MACE-MPA-0+D3(BJ) (machine-learned potential) run on ZrPbGeSiO8 in I-4 finished: bulk modulus = 183 GPa
PBE run on ordered Ge₀.₅Si₀.₅P, 2D sheet finished: electron affinity = 4.0 eV
WC run on (11-20) hexagonal BiCu surface in P6₃/mmc, No. 194, film 11.1 angstroms in thickness finished: density of states within about 0.2 eV of the Fermi level = 0.482 states/eV per atom
PBEsol run on tetragonal Zr₂Ir in I4/mcm, No. 140 finished: density of states within about 0.4 eV of the Fermi level = 1.127 states/eV per atom
r²SCAN+D3(BJ) run on trigonal HgCd₂S₂Se in P3m1, No. 156 finished: calculated smallest direct gap = 0.440 eV
optB88-vdW run on orthorhombic MnFe₃ in Cmmm, No. 65 finished: density of states within about 0.2 eV of the Fermi level = 1.022 states/eV per atom, mean Fermi velocity = 3.019 10⁵ m/s, spin polarisation near the Fermi level = 42.84 %, largest spin moment on one atom = 2.285 μB
LAK run on (110) B2 rubidium chloride surface, film 13.7 angstroms in thickness finished: electron affinity = 0.7 eV; vs expt.: RbCl (Fm-3m): electron affinity = 0.5 eV (film, photoelectric yield with synchrotron radiation)
r²SCAN+rVV10 run on tetragonal cadmium(II) chloride in P-4m2, No. 115, 2D sheet, 1 layer thick finished: energy of formation = -1.2 eV/atom